Simulation summary

## C14H8O2 (space group P21/c, no. 14)
HSE06+D3 results
cell volume per atom: 9.8 Å³/atom
experiment: volume = 9.86 Å³/atom (230 K, diffraction)

## indium selenide (In2Se) (space group P63/mmc, no. 194)
LDA results
cell volume per atom: 26.5 Å³/atom

## Sr2BaBN3 (space group P4/mmm, no. 123)
r2SCAN results
cell volume per atom: 19.1 Å³/atom

## Mn2GeSn (space group P4/mmm, no. 123)
PBEsol+DMFT results
remark: not the ground state
largest screened d-shell local moment in the paramagnetic phase: 1.805 μB
maximum instantaneous local moment of a d shell: 2.555 μB
mass enhancement m*/m: 3.706

## Ag2Zn3Al3 intermetallic (space group R32, no. 155)
PBEsol results
remark: doubtful
electronic DOS in a window of about ±0.2 eV centered on the Fermi energy: 0.176 states/eV per atom

## Ti2CrPt9 intermetallic (space group P4/mmm, no. 123)
TM results
electronic DOS in a window of about ±0.4 eV centered on the Fermi energy: 0.676 states/eV per atom
spin polarisation near the Fermi level: 40.53 %
largest on-site spin moment: 3.130 μB

## Ag3In5 intermetallic (space group Cm, no. 8)
r2SCAN results
mean distance between the indium site and the 12 closest atoms: 3.218 Å

## aluminum niobium oxide (AlNbO4) (space group P21212, no. 18)
PBEsol results
transverse acoustic velocity vT in polycrystalline form: 4.558 km/s
Debye temperature from elastic constants: 699.3 K

## MnSTe (space group P-6m2, no. 187)
rev-vdW-DF2 results
remark: not the ground state; doubtful: it relaxed to a cell whose proportions differ from the given one's by over 8%
magnetic moment: 0.40 μ_B/atom

## Ba4TeSI2 (space group P-1)
MACE-MPA-0 (machine-learned potential) results
E_form: -1.68 eV atom⁻¹

## SnO2 (space group P6222)
LDA results
CBM effective mass: 0.34 m₀
experiment: SnO2 (P42/mnm): electron mass = 0.3 m_e (density-of-states)

## strontium zirconium palladium oxide (Sr2ZrPdO6) (space group P4/mmm, no. 123), P4/mmm ordered phase, 33% dissimilar pairs
r2SCAN results
electronic DOS in a window of about ±0.4 eV centered on the Fermi energy: 0.591 states/eV per atom
relative energy vs. Fm-3m ordering: 80.69 meV/atom

## thallium lead bromide (Tl2PbBr4) (space group C2/m, no. 12), -3.6% [100] uniaxial strain
GLLB-SC results
remark: doubtful: the cell may not be fully relaxed
calculated VBM–CBM gap: 3.87 eV

## hafnium titanium telluride (HfTiTe4) (space group P2/c, no. 13)
r²SCAN+D3(BJ) results
cell volume per atom: 28.9 Å³/atom

## As6S2Te7 (space group C2/m)
r²SCAN+D3(BJ) results
E_form: 0.01 eV atom⁻¹

## Hg4S3Se (space group P-4m2, no. 115)
PBEsol results
calculated density: 7.699 g cm⁻³
mean NN distance: 2.566 Å
lattice constant a: 4.210 Å
lattice constant c: 11.89 Å
mean distance between the mercury site and the 4 closest atoms: 2.578 Å

## Lu2AsTe (space group P3m1, no. 156)
PBEsol results
E_form: -1.36 eV atom⁻¹

## Ag4SiGeS6 (space group Cm), at 8 GPa
TPSS results
directionally averaged hole effective mass (harmonic mean): 0.865 m₀

## TaS2 (space group R3m), at 6 GPa
rVV10 results
electronic DOS in a window of about ±0.2 eV centered on the Fermi energy: 0.777 states/eV per atom
⟨vF⟩: 2.749 10⁵ m/s

## Cu2Cr3SbSe8 (space group R-3m, no. 166), parallel (FM) spin order
OFR2 results
calculated VBM–CBM gap: 0.00 eV

## PdNi2AuIn6 intermetallic (space group Pm, no. 6)
r2SCAN results
calculated density: 9.495 g cm⁻³
mean NN distance: 2.707 Å
lattice constant a: 5.482 Å
unit-cell parameter b: 4.511 Å
lattice constant c: 7.848 Å
lattice angle β of the conventional cell: 90.69 degrees

## yttrium titanium fluoride (YTiF6) (space group Fm-3m, no. 225), (110) biaxial strain, ε = -0.5%
PET-OMat-S (machine-learned potential) results
cell volume per atom: 18.0 Å³/atom

## scandium iron vanadium oxide (Sc2FeVO6) (space group R3, no. 146), (0001) biaxial strain, ε = -2.4%
PBEsol+DMFT results
largest screened d-shell local moment in the paramagnetic phase: 4.708 μB
maximum instantaneous local moment of a d shell: 4.738 μB

## magnesium tin chloride (MgSnCl6) (space group P312, no. 149)
PBEsol results
cell volume per atom: 22.8 Å³/atom